First-principles data

With PET-OMat-S (machine-learned potential), we obtain for La2ScAlN4 in R3m (remark: without LO-TO splitting) an ω_max(Γ) of 568 cm⁻¹. Calculations on W3Mo2Si10 in C2/m with DFT-PBEsol yield a ΔEf of -0.51 eV/atom. Calculations on L10 PtZn with DFT-PBEsol yield a compression modulus of 204 GPa. Calculations on LiPtAgGa in F-43m with optB88-vdW yield a density of states N(E) averaged over approximately EF ± 0.2 eV of 0.318 states/eV per atom and a mean Fermi speed of 10.09 10⁵ m/s. Calculations on 2H-PbI2 with PBEsol+D3(BJ) yield a harmonic mean of the directional hole effective masses of 0.420 m_0. With MACE-MPA-0 (machine-learned potential), we obtain for γ-CuI in F-43m a compression modulus of 38 GPa. When it is measured, the bulk modulus is 35.5 GPa. Calculations on CaAu2Si2 in I4/mmm with DFT (LDA) yield a density of states N(E) averaged over approximately EF ± 0.2 eV of 0.281 states/eV per atom. Calculations on La2Ag2Ti3O10 in I4/mmm (at 10 GPa) with DFT (LDA) yield a volume per atom of 11.2 Å3/atom. Measurements on La2Ag2Ti3O10 (I4/mmm) at ambient pressure find a volume of 12.43 Å³/atom (diffraction). With LDA (VWN), we obtain for BaSc2ZrO6 in P4/mmm a computed band-gap energy of 1.32 eV. With DFT-r2SCAN, we obtain for Na2Si2O5 in Ccc2 a computed band-gap energy of 4.89 eV. With DFT-PBE, we obtain for PtNiSi2 in Pmn21 (at 9 GPa) a volume per atom of 13.3 Å3/atom. With PBE+D3(BJ), we obtain for CaNTe3 in R-3 a ρ_calc of 5.233 g cm⁻³, an average nearest-neighbour interatomic distance of 2.287 Å, a lattice parameter a of 6.734 Å, a c-axis lattice parameter of 21.18 Å and an average first-shell bond length around the Te site of 2.084 Å. With BLYP, we obtain for Mg2CuO3 in Immm a density of states N(E) averaged over approximately EF ± 0.2 eV of 0.584 states/eV per atom and a max. atomic spin moment ms of 0.000 Bohr magnetons. Calculations on a sheet of WSe2 (-0.5% biaxial strain in its plane) with SevenNet-l3i5 (machine-learned potential) yield a lowest zone-center optical phonon frequency (negative if imaginary) of 129.0 cm⁻¹. With PBE+D3(BJ), we obtain for WMo3S8 in Pmm2 (at 1.5 gigapascals) a computed lowest direct band-gap energy E_dir of 1.361 eV. Calculations on WMo7N8 in P3m1 with MACE-MPA-0 (machine-learned potential) yield a compression modulus of 370 GPa.